With r²SCAN, we obtain for cubic Sc<sub>3</sub>TiO (space group Pm-3m) (remark: not the ground state) a net spin moment of 0.65 μ_B/atom.
Calculations on CaRhCoP2 (space group I-4m2) (at 8 GPa) with r²SCAN yield a net spin moment of 0.21 μ_B/atom.
With r2SCAN+rVV10, we obtain for Mn2GeI6 (space group C2/m) a net spin moment of 1.11 μ_B/atom.
With rSCAN, we obtain for cubic Ti<sub>2</sub>CrRu (space group Fm-3m) a net spin moment of 0.43 μ_B/atom.
With OFR2, we obtain for Mn4FePtNi4 (space group P4mm) (+1.6% biaxial strain in the (001) plane) a net spin moment of 1.98 μ_B/atom.
Calculations on RbCoF3 (space group P4/mmm) with HSE06 yield a net spin moment of 0.00 μ_B/atom.
With r²SCAN, we obtain for tetragonal ZrCrGe (space group I4/mmm) (keeping the ZrVGe lattice) (remark: doubtful) a net spin moment of 0.62 μ_B/atom.
Calculations on tetragonal Fe<sub>7</sub>Co<sub>5</sub>PtNi (space group P4mm) (under an applied pressure of 20 GPa) with PBEsol+SOC yield a net spin moment of 2.02 μ_B/atom.
With MGGAC, we obtain for full-Heusler Co<sub>2</sub>MnGa (-1.6% uniaxial deformation along [110]) a net spin moment of 1.10 μ_B/atom. Experiment gives unstrained Co2MnGa (L21 full Heusler (Cu2MnAl type), Fm-3m) a saturation moment per atom of 1.012 μB (magnetometry).
Calculations on MnCo2Ge (space group Fm-3m) (-0.8% biaxial strain in the (001) plane) with HSE06 yield a net spin moment of 1.32 μ_B/atom. In the lab, unstrained MnCo2Ge (Fm-3m) shows a saturation moment per atom of 1.27 μB (magnetisation measurement).
With r²SCAN, we obtain for tetragonal NpOs<sub>2</sub>Si<sub>2</sub> (space group I4/mmm) a net spin moment of 0.73 μ_B/atom.
Calculations on rhombohedral Mg<sub>2</sub>RuFeO<sub>6</sub> (space group R3) (R3 configuration, 100% heteroatomic pairs) with rVV10 (remark: doubtful: the result may owe much to the strain of another method's geometry) yield a net spin moment of 0.26 μ_B/atom.